Computed values

crystal	symmetry	case	theory	remark	result	measured
rhombohedral ordered Hg0.2Cd0.4Zn0.4	R-3m, No. 166	-	r2SCAN+rVV10	-	calculated density 9.80 g/cm³; formation energy ΔEcp relative to the most competing phases 119 meV/atom; E_coh 1.24 eV/atom; electronic density of states at the Fermi level N(EF) 0.29 per eV per atom	-
hexagonal Fe1 N2 Ta1	P63/mmc, No. 194	-	DFT (r2SCAN)	-	shear modulus 158 GPa; Young's modulus E 401 GPa	-
SrCuF4	I4/mcm	-	r2SCAN+U	-	site magnetic moment (max.) 0.79 Bohr magnetons; net magnetization 0.00 T; magnetic energy difference ΔE = E_other − EFM (lowest-energy other order) -1 meV per magnetic atom	-
cubic Cr1 F6 Li1 Tl2(111) slab	Fm-3m, No. 225	-	DFT (r2SCAN)	-	surface energy per unit area 0.25 J/m^2	-
3R-CaSi2	R-3m	(20-25) surface	r2SCAN+rVV10	-	WF 3.84 eV	-
tetragonal Cu1 K3 O3	P42/mnm, No. 136	-	r2SCAN+U	-	magnetic moment per atom 0.00 μB per atom	-
hexagonal Hf1 Li1 S2	P63/mmc, No. 194	wavelength: 633, thickness: 10	DFT (r2SCAN)	-	colour coordinate a* -7; color coordinate b* -3; C* 8; integrated solar absorptance A_sol of an optically flat surface 70 %; light transmittance τv of a layer of thickness 10 nm under daylight illumination 72 %; photon-energy span of the hyperbolic band 0.71 eV	-
scheelite cerium(IV) germanate	-	-	hybrid DFT (HSE06)	-	E_form -2.56 eV/atom	-
orthorhombic Be1 Ge1 Os1(111) slab	Fdd2, No. 43	-	DFT (r2SCAN)	may be polar	surface energy per unit area 2.17 J/m^2	-
monoclinic Ag4 Cd1 P12	P21/c, No. 14	-	DFT (r2SCAN)	-	magnetic moment per atom 0.00 μB per atom	-
orthorhombic ErSi (erbium monosilicide)	Pnma, No. 62	-	r2SCAN+rVV10	-	shear modulus 76 GPa; Young's modulus E 183 GPa	-
monoclinic As5 Ca1 Co4 Ge1 Na1 Ti2 W2	Pm, No. 6	-	hybrid DFT (HSE06)	-	computed band gap 0.79 eV	-
monoclinic Bi2 Cs3 O12 V3	Cc, No. 9	-	G0W0 from r2SCAN (with r2SCAN's spin-orbit coupling added)	-	computed G0W0+SOC direct band gap 4.79 eV; computed difference between the direct and fundamental band gaps (G0W0+SOC) 0.00 eV	-
rhombohedral Ca2 O8 Pt3	R-3m, No. 166	temperature: 300	Boltzmann equation in PET-MAD, on a structure that the potential relaxed and DFT didn't	-	proportion of lattice thermal conductivity due to interband phonon tunnelling at 300 K (Boltzmann transport, machine-learned interatomic potential) 1.24 %; Γ_4ph/Γ_total of heat-carrying modes (300 K, BTE, ML potential) 3.1 %; phonon mean free path at which the normalized cumulative κL reaches 0.5 (BTE with an MLFF, T = 300 K) 101.2 nm; MLIP lattice thermal conductivity in the a direction at 300 K from the phonon BTE 25.69 W/(m·K); lattice thermal conductivity κb at 300 K from BTE calculations with an ML potential 25.69 W/(m·K); κph ∥ c (300 K, BTE, ML potential) 13.25 W/(m·K)	-
monoclinic As1 Cs2 Rb1 Te3	C2/c, No. 15	-	r2SCAN+rVV10	-	shear modulus 7 GPa; Young's modulus E 18 GPa	-
cubic Al3 Ir8 Sc4 Si1	Pm-3m, No. 221	-	DFT (r2SCAN)	-	calculated density 12.80 g/cm³; E_coh 6.55 eV/atom; electronic density of states at the Fermi level N(EF) 0.42 per eV per atom	-
Hf2Ni	I4/mcm	-	DFT (r2SCAN)	-	average volume per atom 17.7 Å³ per atom	volume = 17.95 Å³/atom (diffraction)
rhombohedral Cr3 Ga2 O12	R-3, No. 148	temperature: 300	DFT (r2SCAN)	-	r2SCAN-BTE phonon thermal conductivity at 300 K, maximised over all directions 1.14 W/(m·K); direction-averaged phonon thermal conductivity of the isotopically pure crystal at 300 K from the Boltzmann transport equation with r2SCAN 1.12 W/(m·K); relative weight of four-phonon processes in the scattering of heat-conducting phonons at 300 K (r2SCAN Boltzmann transport) 38.6 %; phonon MFP at 50% of cumulative κL at 300 K from the Boltzmann transport equation with r2SCAN 1.2 nm; lattice contribution to the thermal conductivity along a at 300 K (Boltzmann transport, r2SCAN functional) 1.14 W/(m·K); b-axis lattice thermal conductivity at 300 K from the Boltzmann transport equation with r2SCAN 1.14 W/(m·K)	-
orthorhombic Ba2 Ge3 N4 Sr4	Ccce, No. 68	temperature: 300	DFT (r2SCAN)	without scattering by electrons; metallic, and in good metals electrons carry most of the heat; the lattice part leaves out scattering by electrons, so may be too high	r2SCAN-BTE phonon thermal conductivity at 300 K, maximised over all directions 1.84 W/(m·K); direction-averaged phonon thermal conductivity of the isotopically pure crystal at 300 K from the Boltzmann transport equation with r2SCAN 1.56 W/(m·K); lattice contribution to the thermal conductivity along a at 300 K (Boltzmann transport, r2SCAN functional) 1.03 W/(m·K); b-axis lattice thermal conductivity at 300 K from the Boltzmann transport equation with r2SCAN 1.84 W/(m·K); κL,c(300 K) from DFT (r2SCAN) + phonon BTE 1.80 W/(m·K)	-
tetragonal Ag1 Cu3 Mg4 Sb4(110) slab	I-4c2, No. 120	-	r2SCAN+rVV10	-	surface energy per unit area 0.78 J/m^2	-
triclinic Be2 Cl2 Cs1 I4 Li1	P1, No. 1	-	r2SCAN+rVV10	-	E_form -1.33 eV/atom	-
tetragonal Ag2 As3 Bi1 Ni2 O12	I41/acd, No. 142	temperature: 300, mass of: As, mass: 50.9	Boltzmann equation in r2SCAN+U, with As's mass set to 50.9	without scattering by spins	κ_lat,b(300 K) from r²SCAN+U BTE calculations with the mass of one atomic species changed 1.73 W/(m·K); κL along c at 300 K (r2SCAN+U BTE, modified mass for one element) 1.70 W/(m·K)	-
Hf3TiNi4Ge4	I-42m	(103) surface, no spin	DFT (r2SCAN)	may be polar	surface energy per unit area 2.45 J/m^2	-
orthorhombic As1 In1 Se1	Pnma, No. 62	-	r2SCAN+rVV10	-	calculated density 5.56 g/cm³; formation energy ΔEcp relative to the most competing phases 41 meV/atom; E_coh 3.22 eV/atom	-
TiW3	R-3m	-	Meep, on r2SCAN	-	wire-grid ER (365 nm) 37.5 dB; WGP transmittance T at λ = 365 nm 64 %	-
tetragonal Al1 As2 Cu1	P-421m, No. 113	-	r2SCANh	-	E_form -0.22 eV/atom	-
rhombohedral Be1 Fe2 O8 Si2 Zn1	R3, No. 146	-	r2SCAN+U, Reuss's bound at 300 K	-	r2SCAN+U Reuss bulk modulus BR at 300 K 133.4 GPa	-
Mg3InP3	R3m	(10-11) surface	DFT (r2SCAN)	-	surface energy per unit area 0.67 J/m^2	-
cubic Cu1 S4 Sn2	Fd-3m, No. 227	-	r2SCAN+rVV10, from the optical spectrum	-	Drude plasma frequency 3.26 eV	-
trigonal Co1 Ga4 N5	P3m1, No. 156	-	DFT (r2SCAN)	the magnetic order is undecided	site magnetic moment (max.) 2.25 Bohr magnetons; net magnetization 0.00 T	-
monoclinic VO2F (vanadium dioxyfluoride)	P21/c, No. 14	-	DFT (r2SCAN)	-	K0 17 GPa	-
Zr2InN	P63/mmc	-	r2SCAN+rVV10	-	average volume per atom 17.3 Å³ per atom	-